rev-vdW-DF2 gives PbBrI (space group R3m) ((0001) plane strained biaxially by -1.2%) a strain energy of 0.981 meV per atom and a ⟨σ∥⟩ (tension positive) of -0.323 GPa.
LAK gives RuNi2Al6 (space group P-3m1) a volume per atom of 15.8 Å³/atom.
GGA-PBE gives Mn6ZrGe6 (space group P6/mmm) a highest spin magnetic moment among all atomic sites of 2.140 μB. Experiment gives it an ordered moment of 2.15 μB (for Mn, 2 K, neutron powder diffraction).
GGA-PBE predicts that Sn3SiO8 (space group Pmmm) has a theoretical E_gap of 0.84 eV.
GGA-PBEsol predicts that rock-salt PbSe (space group Fm-3m) (+1% biaxial strain in the (001) plane) has a lowest Γ-point phonon frequency excluding acoustic modes (imaginary reported as negative) of 49.21 cm-1.
PET-OMat-S (machine-learned potential) predicts that Ti4Si3Ge (space group P2/m) ((001) plane strained biaxially by +1.2%) has a volume per atom of 15.3 Å³/atom.
MACE-MPA-0 (machine-learned potential) gives cubic tungsten(VI) oxide (under uniaxial strain of -2.4% in the [111] direction) a strain energy of 4.324 meV per atom and a uniaxial normal stress (compression negative) of -3.861 GPa.
GGA-PBE gives CoTi3Si4 (space group Pmmm) (at 16 GPa) a calculated density of 5.247 g/cc, a mean nearest-neighbour (NN) spacing of 2.559 angstrom and a mean Co-site bond distance (CN = 12) of 2.566 angstrom.
r²SCAN gives SbFeO3 (space group P4mm) (remark: doubtful: it includes the strain energy of another functional's geometry) a ΔHf of -1.43 eV atom⁻¹.
r²SCAN gives PdCrO2 (space group C2/m) (+3% uniaxial strain along [010]) (remark: doubtful: the average over energy may be far from the value at the Fermi level itself, and can even change the other way) a D(E) averaged from about 0.4 eV below to about 0.4 eV above EF of 0.173 states/eV per atom.
PET-OMAD-S (machine-learned potential) gives SnC2Si9 (space group P3) ((0001) plane strained biaxially by -2%) a strain energy of 11.33 meV per atom and a ⟨σ∥⟩ (tension positive) of -5.441 GPa.
PET-OMat-S+D3(BJ) (machine-learned potential) predicts that InTe (space group P-6m2) (remark: without LO-TO splitting) has a highest-frequency Γ mode without LO–TO splitting of 201 cm-1.
r²SCAN gives Hg2SrAs2 (space group P-3m1) a volume per atom of 26.4 Å³/atom.
HSE gives an atomically thin sheet of titanium(III) oxychloride a theoretical E_gap of 0.00 eV.
r²SCAN predicts that Cu4CoIrMoW (space group Amm2) has a longest center-to-vertex distance in the Mo coordination polyhedron of 2.733 angstrom.
PBE+U gives RhCo2O4 (space group Cm) a lattice parameter along the a axis of 9.788 angstrom, a lattice parameter b of 6.556 angstrom, a cell parameter along the c axis of 5.925 angstrom and a conventional unit cell angle β of 126.5 deg.
PET-OMat-S (machine-learned potential) gives Ni4MgS6 (space group R-3) a lowest Γ-point phonon frequency excluding acoustic modes (imaginary reported as negative) of 109.3 cm-1.
GGA-PBEsol gives InYBN3 (space group C2/m) a volume per atom of 12.3 Å³/atom.
r²SCAN predicts that a sheet of SnSe2 (+2.4% uniaxial strain in its plane, at right angles to a shortest lattice vector, other dimensions held) has an E_vac − E_CBM of 5.43 eV.
r²SCAN gives monoclinic HfO2 (space group P21/c) (-1.2% biaxial strain in the (001) plane) (remark: doubtful) a directional harmonic mean hole mass ⟨1/mh*⟩⁻¹ of 2.734 m_e and a strain energy of 4.794 meV per atom.
PBE+D3(BJ) gives SrCaF4 (space group P4/nmm) a volume per atom of 16.2 Å³/atom.
GGA-PBE predicts that Ru2TaTi (space group P4/mmm) has a lowest Γ-point phonon frequency excluding acoustic modes (imaginary reported as negative) of 120.5 cm-1.
GGA-PBEsol predicts that stannite-type CFTSe ((001) plane strained biaxially by +1.5%) has a (001) out-of-plane strain of -2.041 %.
LDA (VWN) predicts that AgNaCl2 (space group P3m1) has a theoretical lowest direct bandgap of 1.739 eV.